First-principles data

We ran HISS on RbCdClBr2 [P21/m] (-0.75% biaxial strain in the (001) plane) and found that its computed E_g is 4.83 eV.
When KNa2Sb [Fm-3m] is calculated with PBEsol (remark: without LO-TO splitting), the highest-frequency Γ mode without LO–TO splitting is 146 cm^-1.
We ran HSE06 on MnPtO3 [R-3, no. 148] and found that its computed smallest direct gap is 3.128 eV and its largest atomic spin magnetic moment is 4.318 μB.
When LiTiRuP [F-43m, no. 216] is calculated with PBEsol, the formation enthalpy is -0.72 eV atom⁻¹.
We ran SevenNet-0 (machine-learned potential) on Ti2TaMo3 [P2/m, no. 10] (remark: without LO-TO splitting) and found that its highest-frequency Γ mode without LO–TO splitting is 218 cm^-1.
We ran WC on NbAgCo3Ni [R3m, no. 160] (+1.5% biaxial strain in the (0001) plane) and found that its D(E) averaged from about 0.2 eV below to about 0.2 eV above E_F is 1.098 states/eV per atom, its spin polarization ratio near the Fermi energy is -46.55 % and its largest atomic spin magnetic moment is 1.044 μB.
We ran r²SCAN+D3(BJ)-ATM on CuGeSbTe [R3m, no. 160] and found that its D(E) averaged from about 0.2 eV below to about 0.2 eV above E_F is 0.174 states/eV per atom and its mean Fermi speed is 5.095 10⁵ m/s.
When ordered InP0.5As0.5 [R-3m, no. 166] is calculated with PBEsol (remark: doubtful), the c-axis component of the lattice thermal conductivity tensor at 300 K is 11.20 W m⁻¹ K⁻¹.
We ran SCAN+rVV10 on CdGa2Se2Te2 [C2] and found that its cell volume per atom is 28.8 Å³ per atom.
When PoAlGaS4 [I-4, no. 82] is calculated with r²SCAN+D3(BJ), the average electron effective mass is 0.46 m_0.
Measurements on MnPd3 (I4/mmm) find an ordered moment of 4 μB (powder, for Mn, neutron diffraction). When MnPd3 [R-3m, no. 166] is calculated with LDA, the D(E) averaged from about 0.4 eV below to about 0.4 eV above E_F is 1.133 states/eV per atom, the spin polarization ratio near the Fermi energy is 19.25 % and the largest atomic spin magnetic moment is 3.810 μB.
We ran HSE06 on ordered Ta0.5Nb0.5V2 [F-43m, no. 216] and found that its D(E) averaged from about 0.2 eV below to about 0.2 eV above E_F is 1.319 states/eV per atom.
When TlMgRhI6 [P312, no. 149] is calculated with PBEsol, the C13 is 12.38 GPa, the C33 is 17.21 GPa, the C44 is 8.68 GPa, the ν_H is 0.315, the v_L (polycrystal) is 2.234 km/s and the transverse elastic wave velocity in the polycrystal is 1.162 km/s.
We ran r²SCANh+SOC on Rb2ThPbSeS3 [Pm, no. 6] and found that its computed smallest direct gap is 2.893 eV.
We ran PET-OMat-S (machine-learned potential) on La2Ni8SiGe [Immm] and found that its Voigt–Reuss–Hill shear modulus is 53.00 GPa, its aggregate Young's modulus Y (VRH) is 140.4 GPa, its maximum zone-centre phonon frequency ω_max of the modelled cell is 338.3 cm^-1, its mixing energy relative to LaNi4Si and LaNi4Ge in the Cmmm structure is -0.284 meV per atom, its ν_H is 0.324 and its v_L (polycrystal) is 5.031 km/s.
We ran SevenNet-0+D3(BJ) (machine-learned potential) on MgSc2GeO6 [R3, no. 146] and found that its lowest ω_opt(Γ) (< 0 if imaginary) is 195.3 cm^-1.
Experimentally, AgInTe2 (I-42d) has a formation enthalpy of -115 kJ/mol (at 298 K, by electromotive force measurements). We ran r2SCAN on chalcopyrite silver indium telluride and found that its formation enthalpy is -0.37 eV atom⁻¹.
We ran N12 on TiCuAl2 [Fm-3m, no. 225] and found that its lowest ω_opt(Γ) (< 0 if imaginary) is 183.6 cm^-1.
We ran BEEF-vdW on HfSe2I2 [C2/m] and found that its formation enthalpy is -0.95 eV atom⁻¹.
When OsC4O4 [Ibam] is calculated with r²SCAN+rVV10, the a-axis length is 6.749 Å, the cell length b is 13.96 Å, the c lattice constant is 5.782 Å, the volumetric mass density is 3.685 g/cm³, the ⟨d_NN⟩ is 1.232 Å and the average distance from Os to its 4 nearest neighbors is 1.942 Å.
As measured, TiN (NaCl type, Fm-3m) has a formation enthalpy of -336 kJ/mol (298 K). When zinc-blende titanium mononitride is calculated with RPA@PBEsol (remark: doubtful: it includes the strain energy of another functional's geometry), the formation enthalpy is -1.35 eV atom⁻¹.
We ran PBEsol on BeMg3SeTeS2 [Cm, no. 8] (+0.8% uniaxial strain along [010]) and found that its static dielectric constant ε_0 is 7.8.
When SnPbGe2Si8 [P1, no. 1] is calculated with PBEsol (remark: doubtful: it relaxed to a cell whose proportions differ from the given one's by over 8%), the Voigt–Reuss–Hill shear modulus is 48.33 GPa, the aggregate Young's modulus Y (VRH) is 119.4 GPa, the maximum zone-centre phonon frequency ω_max of the modelled cell is 496.1 cm^-1, the mixing energy relative to SnGeSi4 and PbGeSi4 in the Cm structure is 0.443 meV per atom, the ν_H is 0.235 and the v_L (polycrystal) is 5.746 km/s.
We ran PBEsol on K2GaH5 [P4/mmm, no. 123] and found that its C13 is 11.85 GPa, its C33 is 65.62 GPa, its C44 is 16.51 GPa, its ν_H is 0.212, its v_L (polycrystal) is 4.426 km/s and its transverse elastic wave velocity in the polycrystal is 2.677 km/s.
In experiments on CuInS2 (I-42d), the volume is 21.04 Å³/atom (diffraction). We ran HISS on CuAu-ordered copper indium sulfide [P-4m2, no. 115] and found that its cell volume per atom is 21.2 Å³ per atom.
When CoPt3Si8 [Pm-3m, no. 221] is calculated with r2SCAN, the cell volume per atom is 15.0 Å³ per atom.
We ran LDA on Zn2GaPN4 [I-4, no. 82] (+3% biaxial strain in the (001) plane) and found that its total energy per atom referenced to zero strain is 14.60 meV per atom and its direction-averaged in-plane stress σ_ip (positive for tension) is 7.253 GPa.
When ZrTa5Al3C3 [Cm] is calculated with PBEsol, the bulk modulus B is 193 GPa.
We ran LDA on LaCo2SiAs [I4mm, no. 107] and found that its magnetic moment per atom is 0.26 μ_B/atom.
When Mo3Rh [P6_3/mmc, no. 194] is calculated with r2SCAN, the volumetric mass density is 10.68 g/cm³, the ⟨d_NN⟩ is 2.706 Å, the a-axis length is 5.690 Å, the c lattice constant is 4.336 Å and the average nearest-neighbor distance at the 12-coordinate Mo site is 2.778 Å.
We ran PET-MAD-S 1.6 (machine-learned potential) on NaMgAu2In2 [P-3m1, no. 164] and found that its Voigt–Reuss–Hill shear modulus is 16.35 GPa, its aggregate Young's modulus Y (VRH) is 44.06 GPa, its C11 is 115.8 GPa, its C12 is 77.12 GPa, its C13 is 26.59 GPa and its C33 is 39.40 GPa.
We ran TM on CaGeIn4O8 [R3m, no. 160] and found that its computed E_g is 1.05 eV.